First-principles data

Calculations on Fr2AsOCl4F [I4mm] (-1.6% uniaxial strain along [001]) with HSEsol yield a computed minimum direct band gap of 3.453 eV.

With WC, we obtain for GaPV2O8 [C2/m] (using the AlGaV2O8 cell parameters) an average DOS within approximately ±0.4 eV of the Fermi level of 0.385 states/eV per atom, a spin polarisation in the vicinity of the Fermi level of 95.92 % and a highest spin magnetic moment among all atomic sites of 0.908 Bohr magnetons.

Calculations on vanadium digermanide (VGe2) [I4/mmm] with MACE-MPA-0 (machine-learned potential) yield an E_f of -0.13 eV per atom.

Calculations on ScNbRu4 [F-43m] (on the lattice of ScNbCo4) with r2SCAN yield a mean nearest-neighbour (NN) spacing of 2.508 Å and an avg. NN distance at the Ru site (6 neighbors) of 2.375 Å.

With TASK, we obtain for Y2NiSiO6 [R-3] a total magnetic moment per atom of 0.20 μ_B/atom.

With r2SCAN, we obtain for SnCaP2O8 [C2/m] a lowest optical phonon frequency at Γ (imaginary shown as negative) of 22.47 1/cm.

With r2SCAN, we obtain for Sr2CdAsSb [Cmc21] (+1% biaxial strain in the (010) plane) a lowest optical phonon frequency at Γ (imaginary shown as negative) of 50.67 1/cm.

In the lab, AuTi (Pm-3m) shows a volume of 17.23 Å³/atom (diffraction). Calculations on AuTi [P4/mmm] with MACE-MPA-0 (machine-learned potential) yield a volume per atom of 17.1 Å³/atom.

Calculations on GaCuBeTe3 [Cm] with PBEsol yield a lowest optical phonon frequency at Γ (imaginary shown as negative) of 55.04 1/cm.

Calculations on silicon-III (+1.5% equibiaxial strain in (110)) with PBEsol yield an energy difference ΔE with respect to the unstrained lattice of 4.946 meV per atom and an average in-plane stress (tensile positive) of 2.934 GPa.

With HSE06+D3(BJ), we obtain for Pt2SSe3 [Cm] an average DOS within approximately ±0.2 eV of the Fermi level of 0.113 states/eV per atom.

Calculations on Pt7Co [I4/mmm] with HSE06 yield an average DOS within approximately ±0.2 eV of the Fermi level of 0.665 states/eV per atom, a spin polarisation in the vicinity of the Fermi level of -2.08 % and a highest spin magnetic moment among all atomic sites of 2.540 Bohr magnetons.